We ran HSE06 on rhombohedral Ca₃NiMnO₆ in R3̄c ((112̄0) in-plane biaxial strain of -2.4%) (remark: not the ground state) and found that its highest spin moment of any atom is 2.873 μB and its median ħω of optical transitions is 9.686 eV. Experiment gives unstrained Ca3NiMnO6 (R-3c) an ordered moment of 2.2 μB (for Mn, neutron powder diffraction).